DFT results

Calculations on Ba4MgSn (P4/mmm) with SevenNet-0 (machine-learned potential) (remark: without LO-TO splitting) yield a top zone-centre optical mode of 150 cm-1.

Calculations on Ba4SrAu2S7O (Cm) with DFT-r2SCAN (remark: without LO-TO splitting) yield a top zone-centre optical mode of 474 cm-1.

With DFT-PBEsol, we obtain for Li2BiSbS4 (#10) (remark: without LO-TO splitting) a top zone-centre optical mode of 277 cm-1.

Calculations on Tl2PdCl3Br (#38) (+1.6% uniaxial strain along [001], other dimensions held) with DFT-r2SCAN (remark: without LO-TO splitting) yield a top zone-centre optical mode of 312 cm-1.

With PET-MAD-S 1.6 (machine-learned potential), we obtain for chalcopyrite AgGaS2 (I-42d) (remark: without LO-TO splitting) a top zone-centre optical mode of 345 cm-1. Experiment gives it a highest zone-centre phonon of 368.3 cm⁻¹ (E(TO) mode).

With DFT-PBEsol, we obtain for FeCo4Al3 (#123) (on the lattice of FeCo4Ga3) (remark: without LO-TO splitting) a top zone-centre optical mode of 394 cm-1.

Calculations on Mg3La3AlGa2Si3 (#5) with PET-OMat-S (machine-learned potential) (remark: without LO-TO splitting) yield a top zone-centre optical mode of 329 cm-1.

With DFT (LDA), we obtain for magnesium gallium selenide (#166) (remark: without LO-TO splitting) a top zone-centre optical mode of 322 cm-1.

With DFT-HSE06, we obtain for cobalt (#166) (remark: doubtful: the run may have ended in a false, metastable or unconverged electronic or spin state; without LO-TO splitting) a top zone-centre optical mode of 259 cm-1.

Calculations on ordered In0.75Ga0.25Se0.5S0.5 (#160) with rVV10 (remark: without LO-TO splitting) yield a top zone-centre optical mode of 270 cm-1.

Calculations on MgCu2GeO4 (#82) with DFT-r2SCAN (remark: without LO-TO splitting) yield a top zone-centre optical mode of 714 cm-1.

With DFT-PBEsol, we obtain for ordered Zr0.5Ti0.5PtSi (#115) (remark: without LO-TO splitting) a top zone-centre optical mode of 351 cm-1.

With DFT-PBEsol, we obtain for Ir2CuZn (#99) (+1.5% uniaxial strain along [100], other dimensions held) (remark: without LO-TO splitting) a top zone-centre optical mode of 220 cm-1.

Calculations on LaLu3O4F4 (Imm2) with SevenNet-0 (machine-learned potential) (remark: without LO-TO splitting) yield a top zone-centre optical mode of 546 cm-1.

Calculations on Na2CaHfTe4 (#10) (-0.8% biaxial strain in the (001) plane) with DFT-PBEsol (remark: without LO-TO splitting) yield a top zone-centre optical mode of 210 cm-1.

Calculations on tetragonal barium titanate (#99) with DFT-PBEsol (remark: without LO-TO splitting) yield a top zone-centre optical mode of 519 cm-1. Measurements on it find a highest zone-centre phonon of 520 cm⁻¹ (tetragonal perovskite, powder, 300 K, Raman spectroscopy).

With MACE-MPA-0 (machine-learned potential), we obtain for Ta2Nb4C3N3 (#156) (remark: without LO-TO splitting) a top zone-centre optical mode of 645 cm-1.

With PET-MAD-S 1.6 (machine-learned potential), we obtain for MoS3 (Imma) (remark: without LO-TO splitting) a top zone-centre optical mode of 466 cm-1.

With DFT-HSE06, we obtain for Sc2SiTe (#166) (+2% biaxial strain in the (10-10) plane, other dimensions held) (remark: without LO-TO splitting) a top zone-centre optical mode of 307 cm-1.

With DFT-PBEsol, we obtain for Nb2Os (P-3m1) (remark: without LO-TO splitting) a top zone-centre optical mode of 253 cm-1.

Calculations on NbWAsP (#44) with PET-OMat-S (machine-learned potential) (remark: without LO-TO splitting) yield a top zone-centre optical mode of 376 cm-1.

With PET-OMAD-S (machine-learned potential), we obtain for pyrite-type silica (#205) (at 1.5 GPa) (remark: without LO-TO splitting) a top zone-centre optical mode of 810 cm-1. In experiments on SiO2 (rutile (stishovite), P42/mnm) at ambient pressure, the highest zone-centre phonon is 967 cm⁻¹ (Raman scattering).

With Stillinger-Weber (force field), we obtain for Cd6S3Se2Te (#157) (remark: without LO-TO splitting) a top zone-centre optical mode of 358 cm-1.

Calculations on Cd7S4Te3 (#160) with DFT-PBEsol (remark: without LO-TO splitting) yield a top zone-centre optical mode of 285 cm-1.

Calculations on NiCu4 (#87) (+1.2% biaxial strain in the (001) plane) with DFT-HSE06 (remark: without LO-TO splitting) yield a top zone-centre optical mode of 224 cm-1.

Calculations on Ca3PbO5 (#215) with DFT (LDA) (remark: without LO-TO splitting) yield a top zone-centre optical mode of 590 cm-1.

With rVV10, we obtain for Sn4HfS4Se6 (#156) (remark: without LO-TO splitting) a top zone-centre optical mode of 302 cm-1.

With DFT-r2SCAN, we obtain for ordered Al0.25In0.75N (#215) (on the lattice of ScIn3N4) (remark: without LO-TO splitting) a top zone-centre optical mode of 578 cm-1.

Calculations on Ti2Rh (#139) (-2.4% biaxial strain in the (001) plane) with PET-OMAD-S (machine-learned potential) (remark: without LO-TO splitting) yield a top zone-centre optical mode of 339 cm-1.

Calculations on C2H3CuClN (#11) with rVV10 (remark: without LO-TO splitting) yield a top zone-centre optical mode of 3030 cm-1.

Calculations on ZnPtSn (#216) with PET-MAD-S 1.6 (machine-learned potential) (remark: without LO-TO splitting) yield a top zone-centre optical mode of 155 cm-1.

With r2SCAN+D3(BJ)-ATM, we obtain for bismuth tantalate (#88) (remark: without LO-TO splitting) a top zone-centre optical mode of 810 cm-1.